optB88-vdW gives HfPt3 [#221] (lattice parameters set to VPt3 values) a computed energy band gap of 0.00 eV. DFT-LDA gives CoCN2 (cobalt carbodiimide) [#194] a D(E) averaged from about 0.2 eV below to about 0.2 eV above EF of 0.342 states/eV per atom. HSE predicts that RbAgS [P63/mmc] has an average volume per atom of 27.6 Å^3/atom. optB88-vdW predicts that Ti3Ta3Al2C4 [#164] has a computed energy band gap of 0.00 eV. HSE gives YScCuAg [#216] a D(E) averaged from about 0.2 eV below to about 0.2 eV above EF of 0.509 states/eV per atom and an average electron speed at the Fermi level of 5.870 10⁵ m/s. HSE predicts that Ca2SnO4 (calcium orthostannate) [#55] (ε_biax = -1.5% in the (001) plane) has a lattice constant a of 5.651 Å, a b-axis lattice constant of 9.595 Å, a length of lattice vector c of 3.289 Å, a ρ of 4.895 g/cm3, a mean nearest-neighbor separation of 2.135 Å and a shortest bond length from Ca to its first coordination sphere of 2.323 Å. Measurements on Ca2SnO4 (Pbam) find a = 5.754, b = 9.702, c = 3.266 Å (diffraction, on the paper's own axes). PET-OMat-S (machine-learned potential) gives MoIr2Ga [#123] a formation energy of -0.38 eV atom⁻¹. HSE predicts that CsCl2 [C2/m] has a lowest optical phonon frequency at Γ (imaginary shown as negative) of 22.40 cm^-1.